Computed values

Cu2MoTe4 (space group P-42m) by rev-vdW-DF2 => volume 28 Å³ per atom
Re2Sc (space group P63/mmc) by PBEsol => volume 17 Å³ per atom [observed: volume = 17.23 Å³/atom (diffraction)]
Ag2Al4CuIr (space group P3m1) by PBEsol => volume 16 Å³ per atom
AgZn4 (space group C2/m) by r²SCAN => volume 15 Å³ per atom